Simulation summary

Compound, Symmetry, System, measured, Theory, Remark, Theoretical band gap [eV]
Pb₂SSe, R3̄m, -, "PbS0.5Se0.5 (alloy, Fm-3m): band gap = 0.33 eV (300 K)", HSE06@PBE, -, 0.57
rhombohedral antimony triselenide, R3̄m, "two-dimensional structure, 2 layers", bulk Sb2Se3 (Pnma): band gap = 1.15 eV, HSE06 hybrid DFT, "doubtful: the step to a band edge, which was taken from another method's bands, may not hold here", 0.51
NbO2, I41/a, "(110) surface, 10.3 Å film", "NbO2 (distorted rutile (tetragonal), I41/a): band gap = 0.76 eV (film, 300 K, spectroscopic ellipsometry and absorption spectroscopy)", PW91, -, 0.00
AlGa3PAs2Sb, Cm, -, -, HSEsol, -, 1.14